With DFT (r2SCAN), we obtain for Al₃B₅As₈ [No. 6] an average DOS within approximately ±0.4 eV of the Fermi level of 0.214 states/eV per atom. With DFT (r2SCAN), we obtain for an isolated sheet of Bi₂InSbTe₆ (biaxial in-plane strain ε = +1.5%) a calculated lowest direct bandgap of 0.990 eV. Calculations on ordered CoGe₀.₅Si₀.₅ [No. 123] with WC yield an average DOS within approximately ±0.2 eV of the Fermi level of 0.560 states/eV per atom, an average Fermi velocity of 3.585 10⁵ m/s, a spin polarization near the Fermi level of -16.00 % and a largest local magnetic moment (spin contribution) of 0.487 Bohr magnetons. With rev-vdW-DF2, we obtain for ZrPtSe₄ [No. 10] (at p = 0.5 GPa) a volume of 23 Å³ per atom. With DFT-PBEsol, we obtain for Ba2CoMoO6 [Fm-3m] (+2% biaxial strain in the (001) plane) a volume of 13 Å³ per atom. Experiment gives unstrained Ba2CoMoO6 (Fm-3m) a volume of 13.22 Å³/atom (diffraction). With DFT-PBEsol, we obtain for ordered W₀.₃₇₅Mo₀.₆₂₅N [No. 25] (ordered, space group Pmm2, 56% unlike pairs) (remark: doubtful: it includes the strain energy of another functional's geometry) a ΔE vs. Pm order of -0.332 meV/atom. With DFT-PBE, we obtain for ordered CdSe₀.₅Te₀.₅ [No. 156] an enthalpy of formation of -0.5 eV per atom. With PET-OMAD-S (machine-learned potential), we obtain for ordered Nb₀.₅Ta₀.₅Si₂ [No. 22] a G_VRH of 120.9 GPa and a VRH Young's modulus of 292.8 GPa.